Simulation summary

crystal & symmetry & case & theory & remark & result & experiment \\
\hline
N1 V8 & C2/m & - & r2SCAN meta-GGA & - & E$_{form}$ -0.36 eV atom⁻¹ & - \\
Mn7InN2 & P4/mmm & - & r2SCAN meta-GGA & - & site magnetic moment (max.) 4.04 μB; saturation magnetisation μ_0M_s 0.23 T; absolute value of the spin polarization at E$_F$ 23 %; energetic preference for ferromagnetism over the lowest-lying alternative ordering -85 meV per magnetic atom & - \\
(100) K1 Na2 Sb1 surface & Fm-3m & - & r²SCAN+rVV10 & - & surface energy 0.52 J/m² & - \\
Al1 Co1 Ru1 Ti1 & F-43m & - & r2SCAN meta-GGA & - & E$_{form}$ -0.74 eV atom⁻¹ & - \\
(100) Ca1 Sn1 Sr1 surface & Pnma & - & r²SCAN+rVV10 & about 0.9 eV more on a face of like energy & electron affinity E$_{ea}$ calculated with a semilocal XC functional 1.81 eV; ionization potential (semilocal DFT) 2.33 eV & - \\
S5 Sc4 & I4/m & - & r2SCAN meta-GGA & - & density 3.24 g cm⁻³; cohesive energy per atom 5.63 eV atom⁻¹; density of states at the Fermi level 0.374 per eV per atom & - \\
O39 Sr16 V12 & P-1 & - & r²SCAN+U & - & density 5.23 g cm⁻³; decomposition energy (negative if stable) -1 meV atom⁻¹ & - \\
(100) Al1 Ga3 P4 surface & P-43m & - & r²SCAN+rVV10 & - & surface energy 1.38 J/m² & - \\
Ag2 S4 Si1 Zn1 & Pc & - & HSE06 hybrid DFT & - & average volume per atom 21.2 Å³ per atom & - \\
F1 O12 Ra5 V3 & P6$_3$/m & - & HSE06 hybrid DFT & - & theoretical energy band gap 5.62 eV & - \\
Ca2Ge7O16 & P-4b2 & - & r2SCAN meta-GGA & - & surface V_O formation energy 2.18 eV & - \\
Ca2 Hf3 O8 & C2/m & - & HSE06 hybrid DFT & - & theoretical energy band gap 5.82 eV & - \\
Li2Ca3Zn2P4 & P-3m1 & - & r²SCAN+rVV10 & - & average volume per atom 18.9 Å³ per atom & - \\
I4 Li2 Sr1 & Pnma & - & r²SCAN+rVV10 & with most of the surface rearranged & mean surface energy of the equilibrium morphology 0.23 J/m²; surface area fraction of the dominant form on the equilibrium crystal shape 42 %; flatness of the equilibrium crystal shape 1; elongation of the Wulff shape 1.508; equilibrium morphology sphericity 0.91; E$_f$ of a 5 nm nanoparticle -1.529 eV atom⁻¹ & - \\
Ag1 Cu1 Hg1 Se4 Si1 & I-4 & - & r2SCAN meta-GGA & - & density 6.18 g cm⁻³; decomposition energy (negative if stable) 7 meV atom⁻¹; cohesive energy per atom 3.08 eV atom⁻¹ & - \\
Ca2 O7 V2 & P-1 & - & HSE06 hybrid DFT & - & theoretical smallest direct gap 4.58 eV & band gap 2.67 eV (powder, UV-visible absorption edge) \\
Mo1 O6 Y2 & C2/c & $\mathrm{S_{i}}$ & the study of a defect (r²SCAN, against HSE06's band edges) & - & defect formation enthalpy at mid-gap E$_F$ under the growth conditions most favourable to the defect 2.47 eV; ΔE$_f$ of the interstitial (E$_F$ at mid-gap, μ of the pure element) 2.27 eV & - \\
(101) Ba2 N8 Si5 surface & Pmn2$_1$ & - & r2SCAN meta-GGA & perhaps lowered by a distortion & surface energy 1.78 J/m² & - \\
La2MgTiO6 & P21/c & - & r2SCAN meta-GGA & - & static relative permittivity ε$_r$ screening a point charge 31.8 & - \\
C1 Ga3 N3 Si1 & Pmn2$_1$ & - & HSE06 hybrid DFT & - & theoretical smallest direct gap 3.47 eV; theoretical energy gap including spin-orbit interaction 3.47 eV & - \\
Cd2 S1 Te1 & Pna2$_1$ & - & r²SCAN+rVV10 & - & average volume per atom 29.4 Å³ per atom & - \\
beta'-Mo$_9$O$_{26}$ & - & - & r²SCAN+U & - & density 4.24 g cm⁻³; decomposition energy (negative if stable) -1 meV atom⁻¹ & - \\
(100) Au1 Si1 surface & Cmcm & - & r²SCAN+rVV10 & - & E$_{vac}$ − E$_F$ 4.50 eV & - \\
Mg1 O7 Rb2 V2 & P-42$_1$m & - & r²SCAN+U & - & modulus of rigidity 19 GPa; Young modulus 50 GPa & - \\